Computed values

Task: estimate the RPBE result for B3Ga2N3P2 (space group #8).
Answer: calculated lowest direct band-gap energy E_dir 1.865 eV

Q: What does HSE06@PBE give for ZrO2 (space group P42/nmc) (-1% biaxial strain in the (001) plane)?
A: The calculated lowest direct band-gap energy E_dir is 6.266 eV.
In experiments on ZrO2 (tetragonal, P42/nmc), the smallest direct gap is 5.87 eV (film, nanostructure, 5 nm layers in Al2O3 nanolaminate, Al2O3 absorption subtracted, optical transmission and reflection).

Q: What does PBEsol+U give for magnesium chromite (MgCr2O4) (space group #141)?
A: The calculated lowest direct band-gap energy E_dir is 2.596 eV.
In the lab, MgCr2O4 (Fd-3m) shows a band gap of 2.98 eV (nanostructure).

Task: estimate the PBE result for cubic tricesium antimonide (-1.2% [110] uniaxial strain).
Answer: calculated lowest direct band-gap energy E_dir 1.173 eV
Experiment gives unstrained Cs3Sb (alloy, Fd-3m) a band gap of 1.6 eV (300 K).